Calculated properties

compound & space group & method & remark & result & experiment \\
\hline
fluorite CdF2 & - & PBEsol & - & VRH shear modulus G 31.32 GPa; E_VRH 85.71 GPa; elastic modulus C11 181.5 GPa; elastic modulus C12 71.99 GPa; elastic modulus C44 21.16 GPa & shear modulus 33.01 GPa (fluorite, 295 K, Hill average of single-crystal constants, ultrasonic pulse), C11 184 GPa (cubic), C12 66.2 GPa (fluorite, single crystal, 295 K), C44 21.75 GPa \\
MgCd4S2Se3 & R3m, no. 160 & Hartree-Fock & - & VRH shear modulus G 19.80 GPa; E_VRH 52.54 GPa; elastic modulus C11 81.79 GPa; elastic modulus C12 36.61 GPa; elastic modulus C13 31.76 GPa & - \\
Eu4MgSe2Te3 & R3m, no. 160 & MACE-MPA-0 (machine-learned potential) & - & VRH shear modulus G 20.90 GPa; E_VRH 53.68 GPa; elastic modulus C11 62.55 GPa; elastic modulus C12 30.30 GPa; elastic modulus C13 29.13 GPa; elastic modulus C33 71.27 GPa & - \\
InGa2PAs2 & I-4m2, no. 119 & PET-OMat-S (machine-learned potential) & - & VRH shear modulus G 33.68 GPa; E_VRH 85.01 GPa; elastic modulus C11 109.9 GPa; elastic modulus C12 23.34 GPa; elastic modulus C13 44.51 GPa; elastic modulus C33 91.63 GPa & - \\
CaYAgGa & F-43m & PET-MAD-S 1.6 (machine-learned potential) & - & VRH shear modulus G 30.94 GPa; E_VRH 77.57 GPa; elastic modulus C11 79.71 GPa; elastic modulus C12 38.87 GPa; elastic modulus C44 40.88 GPa; isotropic Poisson ratio (VRH) 0.254 & - \\
Sc4SeS3Cl4 & Fmm2, no. 42 & PET-OMat-S+D3(BJ) (machine-learned potential) & - & VRH shear modulus G 22.06 GPa; E_VRH 53.55 GPa; highest zone-center phonon frequency of the computed cell 339.1 cm⁻¹; enthalpy of mixing ΔH_mix from the Pmmn end members ScSCl and ScSeCl 3.489 meV atom⁻¹; isotropic Poisson ratio (VRH) 0.214 & - \\
Pb3Bi2Te6 & R-3m, no. 166 & GFN1-xTB (tight binding) & - & VRH shear modulus G 22.43 GPa; E_VRH 61.32 GPa; elastic modulus C11 112.2 GPa; elastic modulus C12 50.49 GPa; elastic modulus C13 68.75 GPa; elastic modulus C33 91.09 GPa & - \\
Ba2FeO3 & Immm, no. 71 & r2SCAN & doubtful & VRH shear modulus G 38.47 GPa; E_VRH 100.7 GPa; isotropic Poisson ratio (VRH) 0.309; polycrystalline longitudinal sound velocity 4.825 km/s; polycrystalline transverse sound velocity 2.535 km/s; θD from the mean sound velocity 325.1 K & - \\
KAgAlF6 & C2, no. 5 & SevenNet-l3i5 (machine-learned potential) & doubtful & VRH shear modulus G 12.37 GPa; E_VRH 32.80 GPa; isotropic Poisson ratio (VRH) 0.326; polycrystalline longitudinal sound velocity 3.878 km/s; polycrystalline transverse sound velocity 1.971 km/s; θD from the mean sound velocity 257.3 K & - \\
KAlS2 & C2/c & PBEsol & - & VRH shear modulus G 9.65 GPa; E_VRH 24.53 GPa; isotropic Poisson ratio (VRH) 0.271; polycrystalline longitudinal sound velocity 3.860 km/s; polycrystalline transverse sound velocity 2.163 km/s; θD from the mean sound velocity 241.3 K & - \\
Ca3BAsO3 & P63/mmc & MACE-MPA-0+D3(BJ) (machine-learned potential) & - & VRH shear modulus G 46.88 GPa; E_VRH 115.1 GPa; elastic modulus C11 159.4 GPa; elastic modulus C12 41.97 GPa; elastic modulus C13 26.32 GPa; elastic modulus C33 131.3 GPa & - \\
Na3TeO3F3 & R3, no. 146 & PBEsol & - & VRH shear modulus G 24.43 GPa; E_VRH 61.93 GPa; elastic modulus C11 88.76 GPa; elastic modulus C12 35.98 GPa; elastic modulus C13 25.12 GPa & - \\
Na2HOBr & P21/m & SevenNet-l3i5 (machine-learned potential) & - & VRH shear modulus G 9.26 GPa; E_VRH 24.69 GPa; highest zone-center phonon frequency of the computed cell 3695 cm⁻¹; isotropic Poisson ratio (VRH) 0.333; polycrystalline longitudinal sound velocity 3.692 km/s; polycrystalline transverse sound velocity 1.848 km/s & - \\
Ti2N2O & Cmc21, no. 36 & PBEsol & - & VRH shear modulus G 28.02 GPa; E_VRH 77.10 GPa; highest zone-center phonon frequency of the computed cell 869.7 cm⁻¹; isotropic Poisson ratio (VRH) 0.376; polycrystalline longitudinal sound velocity 7.015 km/s; polycrystalline transverse sound velocity 3.131 km/s & - \\
TaNbWMo3 & Pm, no. 6 & PET-OMat-S (machine-learned potential) & - & VRH shear modulus G 87.15 GPa; E_VRH 232.9 GPa; isotropic Poisson ratio (VRH) 0.336; polycrystalline longitudinal sound velocity 5.324 km/s; polycrystalline transverse sound velocity 2.645 km/s; θD from the mean sound velocity 346.7 K & - \\
zinc-blende GaN & F-43m & PET-OMAD-S (machine-learned potential) & - & VRH shear modulus G 99.98 GPa; E_VRH 252.9 GPa; elastic modulus C11 260.4 GPa; elastic modulus C12 138.8 GPa; elastic modulus C44 139.5 GPa; isotropic Poisson ratio (VRH) 0.265 & C11 285 GPa (4.7 K, picosecond acoustics); GaN (F-43m): Young's modulus 293 GPa (film, Berkovich nanoindentation), C12 149 GPa (film, 515 nm, 295 K, surface Brillouin scattering), C44 157.7 GPa (film, 515 nm, 295 K, surface Brillouin scattering); GaN (P63mc): shear modulus 123 GPa (isotropic average of measured elastic constants); GaN (wurtzite, P63mc): Poisson's ratio 0.23 \\
Ag2RaSiS4 & I-42m & PET-MAD-S 1.6 (machine-learned potential) & - & VRH shear modulus G 13.42 GPa; E_VRH 36.88 GPa; elastic modulus C11 71.66 GPa; elastic modulus C12 52.73 GPa; elastic modulus C13 37.98 GPa; elastic modulus C33 52.16 GPa & - \\
CaYAgS3 & C2/m, no. 12 & PBEsol & - & VRH shear modulus G 30.65 GPa; E_VRH 79.87 GPa; isotropic Poisson ratio (VRH) 0.303; polycrystalline longitudinal sound velocity 4.996 km/s; polycrystalline transverse sound velocity 2.656 km/s & - \\
beta-cristobalite SiO2 & I-42d, no. 122 & PBEsol & - & VRH shear modulus G 28.29 GPa; E_VRH 59.03 GPa; elastic modulus C11 81.86 GPa; elastic modulus C12 -41.90 GPa; elastic modulus C13 12.91 GPa; elastic modulus C33 82.18 GPa & SiO2 (amorphous, glass): shear modulus 31 GPa; SiO2 (amorphous, vitreous): Young's modulus 73 GPa (298 K) \\
TaW2N3 & Cm, no. 8 & PET-MAD-S 1.6 (machine-learned potential) & - & VRH shear modulus G 141.0 GPa; E_VRH 366.5 GPa; isotropic Poisson ratio (VRH) 0.300; polycrystalline longitudinal sound velocity 5.590 km/s; polycrystalline transverse sound velocity 2.988 km/s; θD from the mean sound velocity 455.9 K & - \\
Ta3VW2C3 & P3m1, no. 156 & PET-OMat-S (machine-learned potential) & - & VRH shear modulus G 123.4 GPa; E_VRH 318.3 GPa; elastic modulus C11 448.6 GPa; elastic modulus C12 133.5 GPa; elastic modulus C13 162.7 GPa; elastic modulus C33 454.7 GPa & - \\
Sc2N & P-3m1, no. 164 & SevenNet-l3i5 (machine-learned potential) & - & VRH shear modulus G 50.48 GPa; E_VRH 131.3 GPa; elastic modulus C11 211.7 GPa; elastic modulus C12 99.61 GPa; elastic modulus C13 48.35 GPa; elastic modulus C33 183.9 GPa & - \\
LiYOS & P4/nmm, no. 129 & PBEsol & - & VRH shear modulus G 40.28 GPa; E_VRH 102.8 GPa; elastic modulus C11 178.7 GPa; elastic modulus C12 37.84 GPa; elastic modulus C13 39.35 GPa & - \\
Au3TaSSe3 & R3m, no. 160 & PET-MAD-S 1.6+D3(BJ) (machine-learned potential) & - & VRH shear modulus G 19.09 GPa; E_VRH 50.29 GPa; elastic modulus C11 68.77 GPa; elastic modulus C12 28.99 GPa; elastic modulus C13 38.18 GPa; elastic modulus C33 65.02 GPa & - \\